Calculated properties

We ran anisotropic Eliashberg theory in r²SCAN on Al₃PtSr (#107) and found that its superconducting temperature by anisotropic Eliashberg theory in r2SCAN is 0.1 K.

We ran r²SCAN+rVV10 on Cs₂I₆KLu (#225) and found that its magnetic moment is 0.00 μB per atom.

We ran r²SCAN+rVV10 on LaSe₂Tl (#166) and found that its formation energy is -1.65 eV per atom.

We ran r²SCAN+rVV10 on cubic SeZn and found that its magnetic moment is 0.00 μB per atom.

As measured, Cs2F6Ge (Fm-3m) has a highest zone-centre phonon of 614 cm⁻¹ (powder, Raman). We ran r²SCAN on Cs₂F₆Ge (#164) (remark: without LO-TO splitting) and found that its highest zone-center phonon is 597 cm⁻¹.

When Bi₂Os (#58) is calculated with r²SCAN, the volume is 24.2 Å³ per atom.

We ran PET-OMAD, quasi-harmonic to first order (on a structure that the potential relaxed and DFT didn't) on MgAl3 (Pm-3m) and found that its mean linear thermal expansion at 300 K by a learned potential is 32.1 10⁻⁶/K, its mean Grüneisen parameter at 300 K by a learned potential is 2.54, its thermal expansion along a at 300 K by a learned potential is 32.1 10⁻⁶/K, its thermal expansion along b at 300 K by a learned potential is 32.1 10⁻⁶/K and its thermal expansion along c at 300 K by a learned potential is 32.1 10⁻⁶/K.

We ran a calculation of the electrons' pair interaction (RPA screening on LDA's bands) on γ-AlTi (#123) and found that its screened Coulomb repulsion μ is 0.38.

We ran r²SCAN on BiCs₃F₆ (#225) (remark: without LO-TO splitting) and found that its highest zone-center phonon is 468 cm⁻¹.

When BeK₄P₂ (#166) is calculated with HSE06, the calculated band gap is 1.89 eV.

We ran r²SCAN+rVV10 on Cu₂RbSe₄Ta (#40) and found that its largest Brillouin figure n⁷p²/ρv is 1352.7 10⁻⁹ m² s/kg, its change of the mean refractive index with pressure is 55.94 10⁻³ per GPa and its largest acousto-optic figure of merit for longitudinal sound is 203.85 10⁻¹⁵ s³/kg.

When InAl3 (Pm-3m) is calculated with PBEsol, at 300 K with vibrations, the volume at 300 K with vibrations by PBEsol is 19.11 Å³ per atom.

We ran GGA-PBEsol on A15 Nb3Sn (Pm-3n) and found that its logarithmic mean energy of the phonons that couple is 14.0 meV, its London penetration depth without defects is 105 nm, its coherence length without defects is 1 nm, its spread of the superconducting gap over the Fermi surface is 33 % and its product of λ and the phonons' mean square energy is 748 meV².

We ran r²SCAN on CuZn₃ (#194) and found that its magnetic moment is 0.00 μB per atom.

When Be₂CuGaTe₄ (#121) is calculated with HSE06 (remark: without LO-TO splitting), the highest zone-center phonon is 474 cm⁻¹.

When IOSc (#12) is calculated with HSE06, the calculated least direct gap is 3.30 eV.

We ran r²SCAN on BaIn₃Zn (#107) and found that its bulk modulus is 44 GPa.

As measured, Hf2InC (P63/mmc) has a resistivity of 20 μΩ cm (polycrystal, 295 K). When Hf2InC MAX phase (P63/mmc) is calculated with GGA-PBEsol, the phonon-limited resistivity at 300 K is 12.2 μΩ cm.

We ran linear response in PBEsol on ZrBeB (P-6m2) and found that its electron-phonon coupling λ is 0.39.

When LiBeAs (P4/nmm) is calculated with r²SCAN, the magnetic moment is 0.00 μB per atom.

We ran r²SCAN on AgCdNaS₂ (#156) and found that its magnetic moment is 0.00 μB per atom.

We ran r²SCAN+rVV10 on NaS₂Sb (#166) and found that its hole mass in the heaviest direction is 2.03 mₑ, its holes' distance to the next band at their edge is 1.57 eV, its electrons' least distance to the next band, among the states near their edge is 1.14 eV, its holes' least distance to the next band, among the states near their edge is 1.36 eV and its greatest mass of either carrier in any direction is 3.09 mₑ.

We ran r²SCAN on Re3Ni (P63/mmc) and found that its density is 18.92 g/cm³, its energy above competing phases is -102 meV/atom, its cohesive energy is 6.82 eV/atom and its states at Fermi level is 0.34 per eV per atom.

When AgBr₆Cs₂Lu (#225) is calculated with PBEsol, harmonic, the lowest phonon among the waves that double the cell (negative if imaginary) by PBEsol is -5 cm⁻¹, the highest phonon at Γ without the LO shift by PBEsol is 187 cm⁻¹, the top of the phonon spectrum by PBEsol is 198 cm⁻¹, the most imaginary phonon (negative, or 0 if there is none) by PBEsol is -10 cm⁻¹, the lowest optical phonon at Γ (negative if imaginary) by PBEsol is -10 cm⁻¹ and the frequency of the octahedra's tilt by PBEsol (negative if imaginary) is -10 cm⁻¹.